DFT results

hexagonal HfB$_2$
functional: PET-OMAD-S (machine-learned potential)
shear modulus (Hill average): 207.8 GPa
Young's modulus (Hill average): 477.1 GPa
elastic constant C11: 538.1 GPa
elastic constant C12: 47.71 GPa
elastic constant C13: 127.1 GPa
elastic constant C33: 364.3 GPa
expt.: shear modulus = 228 GPa, Young's modulus = 581 GPa (polycrystal, 97.2% dense, micro-indentation at 3 N)

Hf1 S8 W3 (No. 187)
functional: GFN1-xTB (tight binding)
shear modulus (Hill average): 28.32 GPa
Young's modulus (Hill average): 73.06 GPa
elastic constant C11: 165.6 GPa
elastic constant C12: 51.68 GPa
elastic constant C13: 15.25 GPa
elastic constant C33: 76.87 GPa

As1 Ga3 P2 (No. 44)
functional: GFN1-xTB (tight binding)
shear modulus (Hill average): 35.00 GPa
Young's modulus (Hill average): 89.00 GPa
Poisson's ratio (Hill average): 0.272
Vickers hardness (empirical estimate): 5.285 GPa
longitudinal speed of sound in a polycrystal: 5.169 km/s
transverse speed of sound in a polycrystal: 2.895 km/s

Ca1 Cd1 Mg2 Se4 (No. 8)
functional: SevenNet-0 (machine-learned potential)
shear modulus (Hill average): 12.93 GPa
Young's modulus (Hill average): 35.13 GPa
Poisson's ratio (Hill average): 0.358
longitudinal speed of sound in a polycrystal: 4.032 km/s
transverse speed of sound in a polycrystal: 1.894 km/s
elastic Debye temperature: 204.8 K

As1 Ga5 N4 (No. 119)
functional: PET-MAD-S 1.6 (machine-learned potential)
shear modulus (Hill average): 67.29 GPa
Young's modulus (Hill average): 175.4 GPa
elastic constant C11: 246.7 GPa
elastic constant C12: 83.37 GPa
elastic constant C13: 116.4 GPa
elastic constant C33: 214.5 GPa

Ta3Ni3Ge2Si (P-6)
functional: MACE-MPA-0 (machine-learned potential)
shear modulus (Hill average): 82.31 GPa
Young's modulus (Hill average): 216.6 GPa
elastic constant C11: 265.1 GPa
elastic constant C12: 135.0 GPa
elastic constant C13: 172.2 GPa
elastic constant C33: 289.2 GPa

Co1 Ni2 Pt1 Si4 (No. 6)
functional: MACE-MPA-0 (machine-learned potential)
shear modulus (Hill average): 79.76 GPa
Young's modulus (Hill average): 207.6 GPa

Ca1 O8 Sc2 Si2 (No. 165)
functional: MACE-MPA-0 (machine-learned potential)
shear modulus (Hill average): 27.45 GPa
Young's modulus (Hill average): 73.68 GPa
elastic constant C11: 120.5 GPa
elastic constant C12: 50.97 GPa
elastic constant C13: 60.60 GPa
elastic constant C33: 115.0 GPa

Ge1 O4 Zr1 (No. 119)
functional: PET-OMAD-S (machine-learned potential)
shear modulus (Hill average): 54.78 GPa
Young's modulus (Hill average): 149.0 GPa
elastic constant C11: 299.6 GPa
elastic constant C12: 104.9 GPa
elastic constant C13: 135.1 GPa
elastic constant C33: 250.9 GPa

Al1 In2 P3 (No. 156)
functional: DFT-r2SCAN
shear modulus (Hill average): 39.17 GPa
Young's modulus (Hill average): 99.98 GPa
elastic constant C11: 133.9 GPa
elastic constant C12: 48.14 GPa
elastic constant C13: 40.01 GPa

cubic zinc-blende AlN, on the lattice of GaN
functional: MACE-MPA-0 (machine-learned potential)
shear modulus (Hill average): 112.7 GPa
Young's modulus (Hill average): 272.3 GPa
elastic constant C11: 249.0 GPa
elastic constant C12: 109.0 GPa
elastic constant C44: 155.1 GPa
expt.: unstrained AlN (P63mc): shear modulus = 130.8 GPa, Young's modulus = 308 GPa (ceramic, 298 K, dense)

Ge1 O8 Si1 W2 (No. 82)
functional: SevenNet-l3i5 (machine-learned potential)
shear modulus (Hill average): 67.78 GPa
Young's modulus (Hill average): 186.0 GPa
elastic constant C11: 372.2 GPa
elastic constant C12: 231.6 GPa
elastic constant C13: 168.1 GPa
elastic constant C33: 323.4 GPa

Cd1 Co2 Mg1 O4 (No. 6)
functional: MACE-MPA-0 (machine-learned potential)
shear modulus (Hill average): 33.99 GPa
Young's modulus (Hill average): 92.94 GPa
Poisson's ratio (Hill average): 0.367
longitudinal speed of sound in a polycrystal: 5.706 km/s
transverse speed of sound in a polycrystal: 2.615 km/s
elastic Debye temperature: 370.3 K

orthorhombic SnSe (No. 62)
functional: rev-vdW-DF2
shear modulus (Hill average): 18.35 GPa
Young's modulus (Hill average): 45.63 GPa
Poisson's ratio (Hill average): 0.243
expt.: shear modulus = 16 GPa (α), Young's modulus = 39 GPa (α), Poisson's ratio = 0.22 (α)

Bi2InGaO6 (P-6m2)
functional: MACE-MPA-0 (machine-learned potential)
shear modulus (Hill average): 44.75 GPa
Young's modulus (Hill average): 120.8 GPa
elastic constant C11: 174.7 GPa
elastic constant C12: 110.3 GPa
elastic constant C13: 113.1 GPa
elastic constant C33: 188.1 GPa

cubic Sr$_2$Si (No. 225)
functional: DFT-r2SCAN
shear modulus (Hill average): 19.84 GPa
Young's modulus (Hill average): 49.10 GPa
elastic constant C11: 70.58 GPa
elastic constant C12: 11.45 GPa
elastic constant C44: 15.11 GPa

Pb2 S3 Se3 Sn4 (No. 10)
functional: MACE-MPA-0 (machine-learned potential)
shear modulus (Hill average): 21.09 GPa
Young's modulus (Hill average): 55.46 GPa
Poisson's ratio (Hill average): 0.315
longitudinal speed of sound in a polycrystal: 3.549 km/s
transverse speed of sound in a polycrystal: 1.845 km/s
elastic Debye temperature: 204.1 K

Cd4 S1 Se2 Te1 (No. 156)
functional: DFT-PBEsol
shear modulus (Hill average): 14.02 GPa
Young's modulus (Hill average): 38.45 GPa
elastic constant C11: 69.04 GPa
elastic constant C12: 42.47 GPa
elastic constant C13: 36.14 GPa
elastic constant C33: 79.65 GPa

Ca2 Cl2 N2 Si1 (No. 12), at 2 GPa
functional: DFT-PBE
shear modulus (Hill average): 19.10 GPa
Young's modulus (Hill average): 51.11 GPa

Al1 As2 Ga2 Sb1 (No. 156)
functional: PET-OMat-S (machine-learned potential)
shear modulus (Hill average): 33.67 GPa
Young's modulus (Hill average): 83.85 GPa
elastic constant C11: 104.7 GPa
elastic constant C12: 32.17 GPa
elastic constant C13: 26.15 GPa
elastic constant C33: 115.3 GPa

ordered InTe$_{0.5}$Se$_{0.5}$ (No. 160)
functional: PBE+D3(BJ)
shear modulus (Hill average): 14.28 GPa
Young's modulus (Hill average): 36.04 GPa
elastic constant C11: 56.62 GPa
elastic constant C12: 17.71 GPa
elastic constant C13: 12.99 GPa
elastic constant C33: 34.16 GPa

B11 ZrAg (No. 129)
functional: PET-MAD-S 1.6 (machine-learned potential)
shear modulus (Hill average): 42.42 GPa
Young's modulus (Hill average): 111.6 GPa
elastic constant C11: 131.6 GPa
elastic constant C12: 96.54 GPa
elastic constant C13: 76.91 GPa
elastic constant C33: 140.0 GPa

gamma-Fe
functional: DFT-PBE
remark: not the ground state; doubtful
shear modulus (Hill average): 141.0 GPa
Young's modulus (Hill average): 336.0 GPa
elastic constant C11: 306.1 GPa
elastic constant C12: 119.3 GPa
elastic constant C44: 185.8 GPa
Poisson's ratio (Hill average): 0.192
expt.: Young's modulus = 120 GPa (austenite (fcc), 1185 K, dynamic technique), C11 = 154 GPa (γ (fcc), single crystal, 1428 K, adiabatic, approximate), C12 = 122 GPa (γ (fcc), single crystal, 1428 K, adiabatic, approximate), C44 = 77 GPa (γ (fcc), single crystal, 1428 K, adiabatic, approximate); Fe (Im-3m): shear modulus = 82 GPa (polycrystal, electrolytic); Fe (α, bcc, Im-3m): Poisson's ratio = 0.29

O7 Sc2 Si1 Sn1 (No. 8)
functional: MACE-MPA-0+D3(BJ) (machine-learned potential)
shear modulus (Hill average): 46.86 GPa
Young's modulus (Hill average): 124.1 GPa
Poisson's ratio (Hill average): 0.325
longitudinal speed of sound in a polycrystal: 6.673 km/s
transverse speed of sound in a polycrystal: 3.402 km/s
elastic Debye temperature: 482.6 K